Simulation summary

| formula | space group | system | experiment | functional | remark | result |
|---|---|---|---|---|---|---|
| Nb₄Mn₄As₇ | #42 | - | - | DFT (PBE) | - | largest atomic spin magnetic moment 2.150 Bohr magnetons |
| AuCrTe₂ | #8 | same cell size and shape as AgCrTe₂ | - | HSE06 hybrid DFT | - | largest atomic spin magnetic moment 3.383 Bohr magnetons |
| InCdCrBr₆ | #149 | - | - | r2SCAN meta-GGA | - | largest atomic spin magnetic moment 2.836 Bohr magnetons |
| wolframite-type NiMoO₄ | #13 | +0.8% [010] uniaxial strain | unstrained NiMoO4 (C2/m): ordered moment 1.45 μB (for Ni, 1.5 K, neutron powder diffraction) | r2SCAN meta-GGA | - | largest atomic spin magnetic moment 1.640 Bohr magnetons; strain energy 0.319 meV per atom; uniaxial normal stress (compression negative) 1.387 GPa |
| BaV₂SnO₆ | #123 | - | - | HSE06 hybrid DFT | - | largest atomic spin magnetic moment 1.155 Bohr magnetons |
| SrTi₂HfO₆ | #187 | - | - | HSE06 hybrid DFT | - | largest atomic spin magnetic moment 0.884 Bohr magnetons |
| BaCr2O5 | Pmmn | +4.5% uniaxial strain along [001], other dimensions held | - | r²SCAN+rVV10 | doubtful: the result may have an error that comes from the set-up or the analysis | largest atomic spin magnetic moment 1.599 Bohr magnetons |